DFT results

| Formula | Symmetry | System | Functional | Remark | Result | experiment |
|---|---|---|---|---|---|---|
| BiGaTeO6 | P-31c | (0001) surface | r2SCAN meta-GGA | - | surface formation energy 0.77 J/m² | - |
| Cu3TiO4 | P2/m | - | r2SCAN+U+rVV10 | - | B_0 148 GPa | - |
| triclinic La₃LuMo₆O₂₄ | P1, No. 1 | non-spin-polarized | r2SCANh | - | calculated E_g^dir 4.67 eV; volumetric mass density 5.20 g/cm³ | - |
| rhombohedral ordered Ge₀.₁₂₅Si₀.₈₇₅ | R3̄m, No. 166 | - | r2SCAN+rVV10 | - | E_f 0.00 eV atom⁻¹ | - |
| monoclinic BaZnAlF₇ | C2/c, No. 15 | - | r2SCAN meta-GGA | - | mean atomic volume 12.6 A^3/atom | - |
| orthorhombic WNiPt (011) surface | Ama2, No. 40 | non-spin-polarized | r2SCAN meta-GGA | - | surface formation energy 2.92 J/m² | - |
| monoclinic Rb₃Al₁₁O₁₈ | Cm, No. 8 | - | r2SCAN+rVV10 | - | magnetic moment per atom 0.00 μB/atom | - |
| triclinic GdIn₁₆VAs₆Se₃₆ | P1, No. 1 | - | r2SCAN+rVV10 | - | volumetric mass density 5.44 g/cm³; energy relative to the most stable decomposition products 48 meV per atom; E_coh per atom 3.36 eV atom⁻¹ | - |
| orthorhombic ZnW₂O₆ | Pmn2₁, No. 31 | - | r2SCAN+U | - | maximum local magnetic moment 0.41 Bohr magnetons; net magnetization 0.00 T; energy change from FM to the most stable non-FM ordering -35 meV per magnetic atom | - |
| long-period superstructure epsilon-Cu₃Sn | - | - | r2SCAN meta-GGA | - | mean atomic volume 14.0 A^3/atom | volume = 14.29 Å³/atom (293 K, diffraction) |
| Na7O2(PO4) | P213 | - | DFT (PBEsol) | - | magnetic moment per atom 0.00 μB/atom | - |
| orthorhombic radium carbonate (201) surface | Pmmn, No. 59 | - | r2SCAN+rVV10 | - | surface formation energy 0.61 J/m² | - |
| hexagonal Au₁₇GaAl₁₈S₃₆ | P6̄m2, No. 187 | - | B3LYP | - | mean atomic volume 20.5 A^3/atom | - |
| trigonal BiAlTeO₆ | P312, No. 149 | - | derived from HSE06, and from the study of self-trapping (r2SCAN, with the carrier's self-interaction removed), with any spin-orbit correction | - | calculated bandgap with any SOC correction, minus the depth of the electron polaron level 1.03 eV | - |
| rhombohedral TcSi₁₅N₃₁F | R3, No. 146 | - | r2SCAN meta-GGA | - | volumetric mass density 4.47 g/cm³; energy relative to the most stable decomposition products 472 meV per atom; E_coh per atom 5.25 eV atom⁻¹ | - |
| Sc2MoN4 | Pnma | - | r2SCAN meta-GGA | - | magnetic moment per atom 0.00 μB/atom | - |
| Mo6NiZn3N2 | P21 | - | r2SCAN meta-GGA | - | B_0 254 GPa | - |
| tetragonal RbBaZrNbO₆ | P4₂/mmc, No. 131 | - | r2SCAN meta-GGA | - | volumetric mass density 5.94 g/cm³; energy relative to the most stable decomposition products 7 meV per atom; E_coh per atom 6.37 eV atom⁻¹ | - |
| orthorhombic CaCd(AsO₄)(OH) | P2₁2₁2₁, No. 19 | - | r2SCAN meta-GGA | - | volumetric mass density 4.58 g/cm³; energy relative to the most stable decomposition products 20 meV per atom; E_coh per atom 4.37 eV atom⁻¹ | - |
| tetragonal vanadium pentoxide | P4/n, No. 85 | - | HSE06 hybrid DFT | - | calculated band gap 2.64 eV | V2O5 (Pmmn): band gap = 2.23 eV |
| TlBa2SmO5 | Pnma | - | r2SCAN meta-GGA | - | E_f -2.54 eV atom⁻¹ | - |
| trigonal Zr₈C₇Sb₂ | P3̄m1, No. 164 | - | r2SCAN meta-GGA | - | mean atomic volume 15.7 A^3/atom | - |
| monoclinic Ir₂As₃Te | P2₁, No. 4 | - | r2SCAN meta-GGA | - | E_f -0.42 eV atom⁻¹ | - |
| cubic Hg₂Ir₂O₇ | Fd3̄m, No. 227 | neutral oxygen vacancy (V_O), oxygen-rich environment | r2SCAN meta-GGA | - | formation energy E_f 0.94 eV | - |
| triclinic Al₇Sb₂Te₈ | P1, No. 1 | - | r2SCAN+rVV10 | - | E_f -0.43 eV atom⁻¹ | - |
| rhombohedral Sn₄SbTe₂ | R3̄m, No. 166 | - | r2SCAN+rVV10 | - | volumetric mass density 6.77 g/cm³; E_coh per atom 3.18 eV atom⁻¹; D(E_F) 0.53 per eV per atom | - |
| orthorhombic Zr₃WC₄ | Cmmm, No. 65 | isolated Cu solute atom | r2SCAN meta-GGA | - | solution enthalpy ΔH_sol of copper 1.70 eV; enthalpy of solution of Cu at saturation 1.70 eV; change in crystal volume on incorporating a single copper impurity 9.8 Å^3; heat of solution at saturation minus that from the element 0.00 eV | - |
| LaPt3Be2 | P6/mmm | neutral Pt vacancy, Pt-rich | DFT (PBEsol) | - | formation energy E_f 3.06 eV | - |
| orthorhombic CaMgPd | Pnma, No. 62 | - | r2SCAN meta-GGA | - | volumetric mass density 4.23 g/cm³; energy relative to the most stable decomposition products -22 meV per atom; E_coh per atom 3.23 eV atom⁻¹; D(E_F) 0.40 per eV per atom | - |
| monoclinic BeGaSiN₃ | Cc, No. 9 | - | HSE06 hybrid DFT | - | magnetic moment per atom 0.00 μB/atom | - |
| hexagonal Mg₂TiO₃ (101̄0) surface | P6̄m2, No. 187 | - | r2SCAN meta-GGA | may be polar | surface formation energy 1.79 J/m² | - |
| tetragonal Ni₁₇AgSn₄Se₄ | P4mm, No. 99 | - | r2SCAN meta-GGA | the magnetic order is undecided | magnetic moment per atom 0.04 μB/atom | - |